wurtzite CdS by PBE+D4 → volume 25.2 A^3/atom [lab value: volume 25.12 Å³/atom (diffraction)]